DFT results

crystal; space group; case; theory; remark; result; experiment
O6 Pb2 Ti1 V1; P4/mmm; -; DFT (LDA); -; "mean density of states in a window of roughly ±0.2 eV centred on EF 0.282 states/eV per atom; spin polarization around the Fermi energy 43.85 %; largest atomic spin magnetic moment 0.609 μ_B"; -
SiGe3; R3m; -; DFT-PBE; -; ΔEf 0.02 eV atom⁻¹; -
Ba2 Hf3 O9 Sr1; P4/mmm; -; PW91; -; electron effective mass 0.47 m_e; -
Au1 Ca2 Ga1 O4; P4/mmm; -; PW91; -; mean density of states in a window of roughly ±0.2 eV centred on EF 0.147 states/eV per atom; -
ordered MnGa0.5Al0.5Ge; P4mm; -; DFT (LDA); -; "N(EF) 0.838 states/eV per atom; spin polarization around the Fermi energy -74.38 %; largest atomic spin magnetic moment 1.617 μ_B"; -
CsCl-type LiHg; Pm-3m; -1.5% uniaxial strain along [110]; DFT-PBEsol; -; volume per atom 17.5 A^3/atom; unstrained LiHg (Pm-3m): volume 17.76 Å³/atom (diffraction)
Ga2 In1 P3; I-4m2; -1.2% uniaxial strain along [100]; HSE06@PBE; -; calculated lowest direct band-gap energy E_dir 1.929 eV; -
N1 Ru1 V1; I-4m2; -; DFT-PBE; -; volume per atom 11.0 A^3/atom; -
ordered GaTe0.25Se0.75; P3m1; -; r2SCAN+rVV10; -; calculated lowest direct band-gap energy E_dir 0.818 eV; -
O6 Sn1 Sr2 Zr1; I4/m; +1.5% biaxial strain in the (001) plane, other dimensions held; DFT (r2SCAN); -; "mean nearest-neighbour distance 2.191 Å; shortest O–neighbor distance in the first coordination shell 2.057 Å; longest O–neighbour distance in the first coordination sphere 2.109 Å"; -
ZnSiO3 (zinc metasilicate); Ibam; started as C2/c; DFT (r2SCAN); -; calculated lowest direct band-gap energy E_dir 4.139 eV; -
Be1 In1 P1; P4/nmm; on the lattice of LiBeP; DFT-PBE; -; mean density of states in a window of roughly ±0.2 eV centred on EF 0.428 states/eV per atom; -
ordered W0.5Mo0.5PCl; P-6m2; at 3 GPa; DFT-PBE; -; mean density of states in a window of roughly ±0.2 eV centred on EF 0.663 states/eV per atom; -
GeSSe; -; sheet; DFT-PBE; doubtful; VBM depth below vacuum 6.01 eV; -
O5 Ta1 V1; P21/m; +1.2% biaxial strain in the (001) plane; PBE+D3(BJ); -; "longest O–neighbour distance in the first coordination sphere 2.086 Å; (001) out-of-plane strain -1.210 %"; -
Al1 As1 In2 P2; Imm2; -3% uniaxial strain along [010]; GLLB-SC; -; directionally averaged hole effective mass (harmonic mean) 0.253 m_e; -
4H-cadmium diiodide; -; -; r2SCAN+rVV10; -; volume per atom 35.9 A^3/atom; CdI2 (P3m1): volume 35.45 Å³/atom (diffraction)
Zr3MoN4; Cmmm; -0.75% uniaxial strain along [010]; DFT-PBEsol; -; "mean density of states in a window of roughly ±0.2 eV centred on EF 0.321 states/eV per atom; ΔE vs. the undeformed cell 1.208 meV atom⁻¹; uniaxial stress (+ tensile, − compressive) -4.563 GPa"; -
rutile SnO2; P42/mnm; +3.6% shear strain between [001] and [100]; MACE-MPA-0 (machine-learned potential); without LO-TO splitting; top zone-centre optical mode 707 cm⁻¹; unstrained SnO2 (rutile, P42/mnm): highest zone-centre phonon 782 cm⁻¹ (single crystal, B2g)
W3ReS5Se3; P3m1; -; optB88-vdW; -; volume per atom 19.5 A^3/atom; -
KGaF4 (potassium tetrafluorogallate); I-4m2; -; SCAN; -; ΔEf -2.87 eV atom⁻¹; -
Ag1 Co3; Pmmm; +3% biaxial strain in the (001) plane, other dimensions held; DFT-PBEsol; -; "mean density of states in a window of roughly ±0.2 eV centred on EF 1.133 states/eV per atom; average vF 2.726 10⁵ m/s; spin polarization around the Fermi energy -72.24 %; largest atomic spin magnetic moment 1.737 μ_B; average in-plane stress (tensile positive) 11.07 GPa"; -
willemite-II Si3N4; I-43d; at 4 GPa; PBE0@PBE; -; calculated energy band gap 6.27 eV; Si3N4 (amorphous) at ambient pressure: band gap 5.0 eV (stoichiometric)
Cu1 Mg1 O2; P-6m2; -; RPBE; -; ΔEf -1.48 eV atom⁻¹; -